First-principles data

## Ni3TeO6 (R3)
B3LYP results
computed band gap: 2.76 eV
measured: optical gap = 2.6 eV (roughly, the onset of strong interband transitions, at 4.2 and 300 K, from optical transmittance, on a single crystal)

## InSbSeTe2 (#160)
PBE+D3(BJ) results
volume per atom: 29.0 Å^3/atom

## ordered MoS1.25Se0.75 (#6), ordered, space group Pm, 55% unlike pairs
SevenNet-l3i5+D3(BJ) (machine-learned potential) results
energy difference ΔE with respect to the Pm arrangement having 50% dissimilar-atom pairs: -5.213 meV/atom

## cubic BaZrO3 (Pm-3m)
rigid-ion Morse (force field) results
volume per atom: 14.8 Å^3/atom
measured: volume = 14.73 Å³/atom (diffraction)

## NbSi3C4 (P3m1)
GFN1-xTB (tight binding) results
electronic density of states near the Fermi level (within about 0.2 eV): 0.541 states/eV per atom
G_VRH: 88.58 GPa
E_Hill: 226.7 GPa
elastic tensor component C11: 324.1 GPa
elastic tensor component C12: 117.2 GPa
elastic tensor component C13: 79.93 GPa

## As3Se2S (#164), at 20 gigapascals
PBE+D3(BJ) results
electronic density of states near the Fermi level (within about 0.2 eV): 0.416 states/eV per atom

## ordered Mg0.25Zn0.75O (#6), sheared by +1.5% between the [100] and [001] axes
DFT (PBE) results
CBM effective mass: 0.21 m_e

## ScBN2 (#51)
DFT-LDA results
CBM effective mass: 0.32 m_e

## dhcp Pd (P63/mmc)
MEAM (force field) results
volume per atom: 14.7 Å^3/atom
measured: Pd (Fm-3m): volume = 14.75 Å³/atom (diffraction)

## Be2Cd2Se3Te (#156)
HSE06@PBE results
computed band gap: 2.03 eV

## ordered GaP0.5As0.5 (#156)
PBE+D3 results
frequency of the lowest Γ-point optical mode (negative values denote imaginary frequencies): 61.97 cm⁻¹

## NbWS2Se2, 2D sheet, uniaxial strain of +0.5% parallel to the shortest primitive vector
PET-OMat-S (machine-learned potential) results
strain-induced change in total energy: 0.307 meV/atom
σ_2D (uniaxial, tensile positive): 0.516 N/m

## Pb3HfZr2O9 (P3m1)
r2SCAN+rVV10 results
computed minimum direct energy gap: 3.465 eV

## K3Cu2NiF9 (#123)
PBE+U results
lattice parameter a: 4.093 Å
unit-cell parameter c: 12.16 Å

## MnBO3 (#167)
DFT (PBE) results
magnetization M: 0.80 μ_B/atom

## cubic LaFeO3 (#221)
DFT-LDA results
electronic density of states near the Fermi level (within about 0.2 eV): 0.481 states/eV per atom
spin polarization near E_F: -56.88 %
largest local magnetic moment (spin contribution): 2.435 Bohr magnetons
measured: LaFeO3 (Pnma): ordered moment = 4.6 μB (for Fe)